First-principles data

[r2SCANh] Ag2RbSbS4 [No. 154], after r2SCAN+rVV10 structural relaxation: calculated Eg (direct) = 1.79 eV
[PET-MAD, harmonic, on a structure that the potential relaxed and DFT didn't] Cu3BiS3 [No. 19] (remark: without LO-TO splitting): ω_max(Γ) = 350 cm-1; vs expt.: Cu3BiS3 (P212121): highest zone-centre phonon 331 cm⁻¹ (film, Raman)
[r2SCANh] cubic boron monophosphide: length of lattice vector a = 4.530 Å; vs expt.: a = 4.538 Å (sphalerite, 298 K, low-temperature form)
[BEEF-vdW] cubic Laves phase Co2Zr: total magnetic moment per atom = 0.38 μ_B/atom
[HSE06 with spin-orbit coupling] Ba3GeS5 [No. 62], after r2SCAN+rVV10 structural relaxation: calculated Eg (direct) = 3.27 eV; vs expt.: band gap 3.0 eV (orthorhombic, single crystal)
[BLYP] B2 AgY: cell volume per atom = 25.2 Å^3/atom; vs expt.: volume 23.52 Å³/atom (diffraction)
[r2SCAN+D3] AlB2-type manganese diboride: E_form = -0.36 eV/atom; vs expt.: formation enthalpy -94.2 kJ/mol (298 K)
[r2SCANh] Th2Cu3K3S7 [No. 63]: calculated band gap = 2.28 eV; vs expt.: optical gap 2.49 eV (at an unstated temperature, by optical spectroscopy)
[RPBE] Ba2TiGe2O8 (barium titanium germanate) [No. 35] (remark: of the electrons alone, at long wavelengths): refraction index = 1.84, Δn = 0.0492
[PBE+D3] FePS3 (iron thiophosphate) [No. 12] (remark: D3 may have made this false; the highest polar mode's): νTO(Γ) = 557 cm-1
[HSEsol] CsCl-type TlBr [Pm-3m]: calculated band gap = 2.30 eV; vs expt.: band gap 2.68 eV (CsCl type, indirect)
[r2SCAN+D4] Tl3VS4 [I-43m]: length of lattice vector a = 7.541 Å; vs expt.: a = 7.497 Å (cubic)
[vdW-DF2] zircon-type thulium(III) phosphate: isotropic modulus of rigidity = 68.0 GPa, E (polycrystalline average) = 176 GPa, aggregate Poisson's ratio = 0.294, c11 = 269 GPa, c12 = 27.3 GPa, c13 = 93.7 GPa; vs expt.: Young's modulus 162 GPa (polycrystal, 98% dense), Poisson's ratio 0.303 (polycrystal, 98% dense)
[rev-vdW-DF2] bowieite (dirhodium trisulfide): length of lattice vector a = 8.504 Å, unit cell dimension b = 6.015 Å, cell parameter along the c axis = 6.159 Å; vs expt.: a = 8.462, b = 5.985, c = 6.138 Å (diffraction, on the paper's own axes)
[BLYP] LiGdF4 [I41/a]: c33 = 136 GPa, c44 = 34.5 GPa, c66 = 26.3 GPa
[PET-OMat (a learned potential that was trained on PBE), at its own relaxed structure and not DFT's] YRh2 [Fd-3m]: cell volume per atom = 17.9 Å^3/atom; vs expt.: volume 17.29 Å³/atom (diffraction)
[r2SCAN] C15 Fe2Y: energy of cohesion = 4.44 eV/atom
[BEEF-vdW] Na2O (sodium monoxide) [No. 225]: cell volume per atom = 14.8 Å^3/atom; vs expt.: volume 14.25 Å³/atom (diffraction)
[vdW-DF2, Reuss's bound, as under hydrostatic pressure] rhombohedral Bi [R-3m]: incompressibility = 18 GPa; vs expt.: bulk modulus 31.5 GPa (I)
[rev-vdW-DF2] GaZr2 [No. 140]: length of lattice vector a = 6.672 Å, cell parameter along the c axis = 5.417 Å; vs expt.: a = 6.712, c = 5.443 Å (CuAl2 type)
[PBE0] cubic Laves phase Fe2Zr: total magnetic moment per atom = 1.30 μ_B/atom; vs expt.: saturation moment per atom 1.047 μB (4.2 K, saturation magnetization)
[BEEF-vdW] GaMnFe2 [No. 225]: E_form = -0.04 eV/atom
[B3LYP] Sr2CuO2Cl2 (SCOC) [No. 139] (remark: in its own antiferromagnetic order): total magnetic moment per atom = 0.00 μ_B/atom
[RPBE] GaSb (gallium(III) antimonide): cell volume per atom = 31.0 Å^3/atom